Compound	Symmetry	Case	Theory	Result	measured
CsRbK2Au2P2	Pm, #6	-	AK13	computed bandgap energy 1.86 eV	-
SiSn	P63mc, #186	(0001)-plane biaxial strain: +1%	r2SCANh	computed bandgap energy 0.89 eV	-
Ti10CdIn	C2/m, #12	-	optB88-vdW	N(E) within ~0.4 eV of EF 1.394 states/eV per atom	-
Be2SSe	I-42d, #122	at a pressure of 4 GPa	HISS	computed bandgap energy 4.04 eV	-
Al6P2As3Sb	P3m1, #156	-	MS1	harmonic mean of the directional hole effective masses 0.302 m₀	-
RbLiMgCl4	I4mm, #107	-	rSCAN	formation energy -2.03 eV per atom	-
SnSiSSe3	Cm	-	HISS	computed bandgap energy 1.31 eV	-
SnGe5	Imm2	+1.5% biaxial strain in the (010) plane	HSE06 hybrid DFT	E_strained − E_unstrained 5.144 meV/atom; mean biaxial stress (tension positive) 2.139 GPa	-
NiBi2	C2/m, #12	at a pressure of 1.5 GPa	r2SCAN meta-GGA	N(E) within ~0.2 eV of EF 0.433 states/eV per atom	-
SrAgO2	C2/m, #12	-	r2SCAN meta-GGA	V/N 15.4 Å^3/atom	-
CuAg2In	I4/mmm, #139	-	optB86b-vdW	V/N 16.9 Å^3/atom	-
K2NaCaF6	Fm-3m, #225	at a pressure of 6 GPa	DFT (PBEsol)	V/N 14.8 Å^3/atom	-
Hf3N4	C2/m	-	DFT (PBEsol)	V/N 12.8 Å^3/atom	Hf3N4 (I-43d): volume 10.75 Å³/atom (diffraction)
HfSnS2Se2	P-1, #2	-	r2SCAN+D3(BJ)	lattice parameter along the a axis 3.707 Å; cell length b 6.464 Å; c 7.176 Å; D_calc 5.835 g/cm³; mean nearest-neighbour (NN) spacing 2.604 Å; avg. distance from Hf to its 6 NNs 2.634 Å	-
Al5B2P2N5	R3m, #160	-	DFT (PBEsol)	N(E) within ~0.4 eV of EF 0.116 states/eV per atom	-
InAl2B2N5	Imm2	+3% uniaxial strain along [001]	DFT (PBEsol)	lowest optical-branch frequency at the BZ center (negative for an imaginary mode) 128.5 cm⁻¹	-